DFT results

* CuGaSeS (space group I2₁2₁2₁, No. 24): r2SCAN+rVV10 net magnetic moment 0.00 μB/atom
* Rb₂Te₂ (space group Pbam, No. 55): r2SCAN+rVV10 formation energy -1.03 eV/atom
* LiAsO3 (space group R3c), (11-20) surface: r2SCAN surface energy 0.83 J/m2
* Nb₄AlC₂ (space group P6₃/mmc, No. 194): PBEsol formation energy -0.57 eV/atom
* Li2MgSnS4 (space group I-4): r2SCAN calculated band gap 3.01 eV
* TeSe₂ (space group C2, No. 5): r2SCAN+rVV10 net magnetic moment 0.00 μB/atom
* Mg₂V₂O₇ (space group C2/m, No. 12): r2SCAN net magnetic moment 0.00 μB/atom
* Mn₃WO₆ (space group R3̄, No. 148): r2SCAN+U+rVV10 (remark: the magnetic order is undecided) largest atomic moment 4.13 μB, magnetisation 0.00 T, lead of parallel spins over the best other order -15 meV per magnetic atom; vs experiment: Mn3WO6 (Ni3TeO6-type, R3): ordered moment 4.4 μB (for Mn, 5 K, neutron powder diffraction)